When Li2Si2O5 (Ccc2) is calculated with r2SCAN, the modulus of rigidity (G) is 53 GPa and the modulus of elasticity is 130 GPa. In the lab, Li2Si2O5 (Ccc2) shows a Young's modulus of 122 GPa (polycrystal, 295 K, ultrasonic resonance). In the lab, Li2Si2O5 (amorphous) shows a shear modulus of 30 GPa.
We ran PBE on Heusler TmAu2In (No. 225) and found that its modulus of rigidity (G) is 22.1 GPa and its modulus of elasticity is 61 GPa.